DFT results

AsGa$_{7}$P$_{6}$ in R3m, under +6.75% shear between [0001] and [1-100]; DFT-PBE; reciprocal of the direction-averaged inverse hole effective mass 0.197 m_0; E(ε) − E(0) 13.92 meV atom⁻¹; shearing stress (τ) 3.150 GPa
gray antimony (Sb), pressurized to 0.5 GPa; SevenNet-l3i5 (machine-learned potential); atomic volume 31.7 A^3/atom; vs experiment: Sb (R-3m) at ambient pressure: volume 30.20 Å³/atom (diffraction)
BaCdO$_{6}$Sn$_{2}$ in R3; DFT-PBE (remark: doubtful); reciprocal of the direction-averaged inverse hole effective mass 2.385 m_0
SnO2 in P6222, at 6 GPa; DFT-PBE (remark: doubtful); lattice parameter c 7.307 Å
GeO$_{8}$Si$_{2}$Zr in I-4m2; PBE0@PBE; theoretical minimum vertical band gap 3.959 eV
cubic Hf$_{3}$N$_{4}$, (111)-plane biaxial strain: +1%; PET-MAD-S 1.6 (machine-learned potential); E(ε) − E(0) 1.724 meV atom⁻¹; average in-plane normal stress (+ tensile, − compressive) 2.558 GPa
GeZr2TiO8 in C2/m; DFT-PBE; theoretical band gap E$_{g}$ 1.45 eV
Ga$_{3}$LaPd$_{2}$ in P6/mmm, (10-10)-plane biaxial strain: -1.2%; CHGNet 0.3.0 (machine-learned potential); atomic volume 18.9 A^3/atom; vs experiment: unstrained Ga3LaPd2 (P6/mmm): volume 18.29 Å³/atom (diffraction)
Ca2Ti2MnO8 in C2/m, +2% biaxial strain in the (001) plane; PET-OMat-S (machine-learned potential); atomic volume 12.6 A^3/atom
ScInN2 in Pmmn; DFT-PBE; reciprocal of the direction-averaged inverse hole effective mass 0.590 m_0; G$_{H}$ 104.3 GPa; Hill-averaged Young's modulus 261.6 GPa; Poisson's ratio (Hill) 0.254; longitudinal wave velocity of the polycrystalline aggregate 7.062 km s⁻¹
MnFePt in P3m1; SevenNet-0 (machine-learned potential); lowest Γ-point phonon frequency excluding acoustic modes (imaginary reported as negative) 74.02 cm-1
CdSSeZn in R3m, +1% (0001) biaxial strain, out-of-plane dimension fixed; HSE06@PBE; theoretical minimum vertical band gap 1.511 eV; vs experiment: Cd0.5Zn0.5S0.5Se0.5 (wurtzite, P63mc): band gap 2.45 eV (film, 300 K, optical transmission)
ScInO3 in R32; SevenNet-l3i5 (machine-learned potential); atomic volume 12.6 A^3/atom
ordered In$_{0.5}$Ga$_{0.5}$Sb in P3m1; BLYP+D3; C44 17.99 GPa; Poisson's ratio (Hill) 0.262; theoretical Vickers hardness (H$_{v}$, empirical model) 3.423 GPa; longitudinal wave velocity of the polycrystalline aggregate 3.661 km s⁻¹; shear sound speed (polycrystalline) 2.081 km s⁻¹; Debye characteristic temperature from elastic data 212.7 K
LaO$_{6}$Pb$_{2}$Ta in R3, R3-ordered, unlike-pair fraction 59%; DFT-PBEsol; CBM effective mass 1.50 m_0
AlO$_{6}$Sc$_{3}$ in Cm, -0.8% uniaxial deformation along [010]; PET-OMAD-S (machine-learned potential); atomic volume 11.1 A^3/atom
Fe$_{3}$O$_{4}$ in F-43m; PET-OMat-S (machine-learned potential); atomic volume 11.2 A^3/atom; vs experiment: volume 10.56 Å³/atom (diffraction)
Al2S2Se in P-3m1; HSE03; theoretical minimum vertical band gap 1.174 eV
S$_{4}$SnZr in P-4m2; DFT-PBEsol; ΔH$_{f}$ -0.84 eV per atom
S$_{2}$W in P6$_{3}$/mmc, -0.75% uniaxial deformation along [1-100]; GFN1-xTB (tight binding); atomic volume 17.0 A^3/atom; vs experiment: unstrained S2W (P63/mmc): volume 17.68 Å³/atom (diffraction)
Sb$_{2}$Se$_{3}$ in Pnma, (100)-plane biaxial strain: +1%; DFT (LDA); atomic volume 26.4 A^3/atom; vs experiment: unstrained Sb2Se3 (Pnma): volume 26.92 Å³/atom (diffraction)
SSeV in P-6m2, (0001)-plane biaxial strain: +1%; PBE+D3(BJ); net magnetic moment μ 0.26 μ_B/atom
GaInNSb in P3m1, (0001)-plane biaxial strain: +1%; MACE-MPA-0 (machine-learned potential); atomic volume 22.7 A^3/atom
Al$_{2}$GdNiZn$_{2}$ in Cmcm; PBE+U; atomic volume 17.2 A^3/atom
GeSiVZr in Pm; revPBE (remark: doubtful: it includes the strain energy of another functional's geometry); ΔH$_{f}$ -0.44 eV per atom
layered perovskite O$_{4}$RuSr$_{2}$; DFT-PBE; ΔH$_{f}$ -2.11 eV per atom
tetragonal CuCs2AsBr6 in P4/mmm, at 3 GPa; DFT-PBEsol; atomic volume 27.4 A^3/atom
Al4Te2SeS in P3m1; SevenNet-0+D3(BJ) (machine-learned potential); C44 9.15 GPa; Poisson's ratio (Hill) 0.323
Au$_{8}$EuSn$_{3}$Sr$_{2}$ in Pnnm; PBE+U; max. atomic spin moment m$_{s}$ 6.740 μB
FeNbSe4 in P2/m, at 1 GPa; rev-vdW-DF2; cell length a 5.704 Å; b 3.418 Å; lattice parameter c 6.094 Å; calculated density 6.495 g cm⁻³; average nearest-neighbor distance 2.454 Å; min. Fe–1NN distance 2.421 Å
CdI2-type RhTe$_{2}$; rev-vdW-DF2; ΔH$_{f}$ -0.38 eV per atom
IMg$_{2}$P in P3m1, with the lattice vectors of Mg$_{2}$PBr; DFT-PBE; average nearest-neighbor distance 2.581 Å; mean distance d$_{avg}$ of the 4 nearest atoms from the I site 2.904 Å